Simulation summary

| crystal | symmetry | functional | B0 [GPa] | lab value |
|---|---|---|---|---|
| NaCl-type YS | - | revPBE | 89 | bulk modulus 96.95 GPa (single crystal, from ultrasonic single-crystal elastic constants) |
| α-As2Te3 | C2/m, no. 12 | r2SCAN+D3, Reuss's bound, as under hydrostatic pressure | 23 | bulk modulus 24 GPa (powder, high-pressure X-ray diffraction) |
| η-carbide-type Ti4Ni2O | - | LDA | 206 | - |
| fcc Sr | - | PBEsol | 13 | bulk modulus 11.61 GPa |
| perovskite KMgF3 | - | rev-vdW-DF2 | 71 | bulk modulus 75.1 GPa (adiabatic) |
| smithsonite (ZnCO3) | - | BEEF-vdW | 105 | bulk modulus 124 GPa |
| MnSiO3 clinopyroxene | - | B3LYP | 75 | bulk modulus 102 GPa (clinopyroxene P21/c) |
| half-Heusler HfNiSn | F-43m, no. 216 | HSE06+D3 | 152 | - |
| antifluorite Mg2Sn | - | vdW-DF-cx | 43 | bulk modulus 41.3 GPa (single crystal, from measured single-crystal elastic constants) |
| rock-salt CsH | - | rev-vdW-DF2 | 10 | bulk modulus 8 GPa (powder, high-pressure X-ray diffraction) |
| rock-salt CaSe | - | rev-vdW-DF2 | 51 | bulk modulus 51 GPa |
| CaTiSiO5 | C2/c, no. 15 | AM05, Reuss's bound, as under hydrostatic pressure | 119 | bulk modulus 131.4 GPa (titanite A2/a, isothermal, high-pressure A2/a phase, fit to data above 3.6 GPa, K' fixed at 4, high-pressure X-ray diffraction) |
| elpasolite Cs2AgBiCl6 | - | HSE06 | 24 | - |
| TiN | - | r2SCAN+D4 | 301 | bulk modulus 325 GPa (cubic) |
| BiMn2O5 | Pbam | PBE0, Reuss's bound, as under hydrostatic pressure | 132 | bulk modulus 138 GPa (synchrotron powder XRD in diamond anvil cell) |
| siderite (FeCO3) | R-3c, no. 167 | PBE+U, under hydrostatic pressure | 98 | bulk modulus 120 GPa (siderite, 298 K) |
| O'3-NaNiO2 | C2/m | vdW-DF2, Reuss's bound, as under hydrostatic pressure | 97 | bulk modulus 119.6 GPa (monoclinic Jahn-Teller distorted layered, 290 K, high-pressure neutron powder diffraction) |
| CdSb | Pbca | MS2 | 48 | - |
| cementite (Fe3C) | - | PBEsol, Reuss's bound at 300 K, on the crystal relaxed again in that | 227 | bulk modulus 174 GPa (300 K, powder X-ray diffraction) |
| Ca2N | R-3m, no. 166 | revTPSS | 35 | bulk modulus 48.9 GPa (powder, synchrotron XRD in a diamond anvil cell without pressure medium) |
| zircon-type LuPO4 | I41/amd | B3LYP | 148 | bulk modulus 169.3 GPa (Hill average of elastic constants measured by Brillouin scattering) |
| antifluorite Na2S | - | B3LYP | 29 | bulk modulus 49.4 GPa (antifluorite) |
| BaV2O6·H2O | P212121 | LDA, Reuss's bound, as under hydrostatic pressure | 36 | - |
| B2 YMg | - | BEEF-vdW | 43 | bulk modulus 42 GPa (Voigt average from measured stiffnesses) |